PBEsol+D3(BJ) gives Li₂BaS₂ (No. 139) a cell volume per atom of 19.0 Å^3/atom. GFN1-xTB (tight binding) predicts that copper (uniaxially strained by +2% along [001]) has a cell volume per atom of 14.0 Å^3/atom. Experimentally, unstrained Cu (Fm-3m) has a volume of 11.50 Å³/atom (diffraction). r2SCAN+rVV10 gives Be₃Zn₂Se₅ (No. 160) a cell volume per atom of 19.2 Å^3/atom. PET-MAD-S 1.6 (machine-learned potential) predicts that Mg3HgO4 (C2/m) has a cell volume per atom of 10.7 Å^3/atom.